DFT results

Calculations on Ba (space group Im-3m, #229) (-3% biaxial strain in the (001) plane) with r²SCAN yield a density of states within about 0.2 eV of the Fermi level of 1.251 states/eV per atom, a mean Fermi velocity of 3.930 10⁵ m/s, a Drude plasma energy (mean over directions) of 2.979 eV, a Drude plasma energy (in the basal plane) of 2.936 eV, a Drude plasma energy (along c) of 3.063 eV and a resistivity times mean free path, ρλ (mean over directions) of 24.21 10⁻¹⁶ Ω m².

Calculations on Ti10CdIn (space group C2/m, #12) with GGA-PBEsol yield a volume of 17 Å³/atom.

Calculations on HgIn2Te3Se (space group Cm, #8) with r²SCAN yield a formation energy of -0.4 eV/atom.

With r²SCAN, we obtain for Hf2GaC (space group R-3m) (-0.75% uniaxial strain along [11-20]) a density of states within about 0.2 eV of the Fermi level of 0.257 states/eV per atom, a mean Fermi velocity of 6.937 10⁵ m/s, an energy relative to the unstrained cell of 0.778 meV/atom and a uniaxial stress, positive in tension of -2.054 GPa.

With SevenNet-0 (machine-learned potential), we obtain for PtAg2CuAl4 (space group P3m1) a formation energy of -0.3 eV/atom.

Calculations on CuPSe (space group Pnma, #62) with PET-MAD-S 1.6 (machine-learned potential) yield a volume of 19 Å³/atom.

With LDA, we obtain for MgTiRhAl (space group F-43m, #216) a hole mass (harmonic mean over directions) of 1.021 m_e, a shear modulus (Hill average) of 68.26 GPa, a Young's modulus (Hill average) of 177.8 GPa, an elastic constant C11 of 194.1 GPa and an elastic constant C12 of 127.8 GPa.

Calculations on NaTaF6 (space group Fm-3m, #225) with PET-MAD-S 1.6 (machine-learned potential) yield a shear modulus (Hill average) of 8.35 GPa, a Young's modulus (Hill average) of 22.63 GPa, an elastic constant C11 of 69.58 GPa, an elastic constant C12 of 4.13 GPa, an elastic constant C44 of 1.63 GPa and a Poisson's ratio (Hill average) of 0.355.

Calculations on ordered AgCa0.5Sr0.5Cl3 (space group R3, #146) with MACE-MPA-0 (machine-learned potential) yield an elastic constant C44 of 6.22 GPa, a Poisson's ratio (Hill average) of 0.398, a longitudinal speed of sound in a polycrystal of 3.484 km/s, a transverse speed of sound in a polycrystal of 1.435 km/s and an elastic Debye temperature of 159.3 K.

With LDA, we obtain for TaTi2CN2 (space group Cm) (remark: doubtful: it includes the strain energy of another functional's geometry) a formation energy of -1.2 eV/atom.

Calculations on ZnGa2SeSTe2 (space group P1, #1) (-3% biaxial strain in the (100) plane, other dimensions held) with LDA yield an energy relative to the unstrained cell of 16.16 meV/atom and a mean in-plane stress, positive in tension of -3.674 GPa.

Calculations on MgZn2Se2Te (space group P3m1, #156) with rMS-RPBEl yield a volume of 27 Å³/atom.

With mBEEF, we obtain for Ca2La2Ru (space group P4/mmm) a density of states within about 0.4 eV of the Fermi level of 0.925 states/eV per atom.

Calculations on ordered In0.5Al0.5P0.75As0.25 (space group R3m, #160) with r²SCAN yield a lattice constant a of 4.051 Å, a lattice constant c of 39.90 Å, a density of 3.965 g/cm³ and a mean distance to the nearest neighbour of 2.444 Å.

With GAM, we obtain for NbNi2Al3 (space group P4/mmm, #123) (remark: without LO-TO splitting) a highest zone-center phonon frequency of 361 cm-1.

With r²SCAN, we obtain for Ag2InBS4 (space group I-4, #82) (+3% biaxial strain in the (001) plane) a lattice constant a of 5.829 Å, a lattice constant c of 9.660 Å, a density of 4.751 g/cm³, a mean distance to the nearest neighbour of 2.180 Å, a shortest distance from S to its first shell of neighbours of 1.946 Å and a longest distance from S to its first shell of neighbours of 1.946 Å.

Calculations on Sr5MgS6 (space group C2/m, #12) with SevenNet-0 (machine-learned potential) yield a bulk modulus of 50 GPa.

Calculations on BaCu2GeS4 (space group P3121, #152) (-0.8% biaxial strain in the (0001) plane) with revPBE0 yield a theoretical smallest direct gap of 3.253 eV. When unstrained BaCu2GeS4 (P3121) is measured, the band gap is 2.47 eV (powder).

Calculations on AuBiS2 (space group R-3m) (+0.75% biaxial strain in the (0001) plane) with PET-OMat-S (machine-learned potential) (remark: without LO-TO splitting) yield a highest zone-center phonon frequency of 372 cm-1.

Calculations on lithium niobate-type MgTiO3 with rSCAN yield a formation energy of -3.3 eV/atom. Experimentally, MgTiO3 (geikielite, rhombohedral, R-3) has a formation enthalpy of -1573 kJ/mol (298 K).

Calculations on ordered FeAl0.5Ga1.5O4 (space group R-3m, #166) with GGA-PBEsol (remark: not the ground state) yield a bulk modulus of 189 GPa.

With r²SCAN, we obtain for Pt4Ag6LiAu (space group I4/mmm, #139) a shear modulus (Hill average) of 40.89 GPa, a Young's modulus (Hill average) of 111.6 GPa, an elastic constant C11 of 174.3 GPa, an elastic constant C12 of 131.1 GPa, an elastic constant C13 of 116.0 GPa and an elastic constant C33 of 168.9 GPa.

Calculations on La4S2TeSeH4 (space group C2/m, #12) with HSE12 yield a volume of 20 Å³/atom.

Calculations on Mg2Hf3GeO10 (space group Cm, #8) with r²SCAN yield a mean electronic relative permittivity of 3.587 and a long-wavelength refractive index (mean over directions) of 1.894.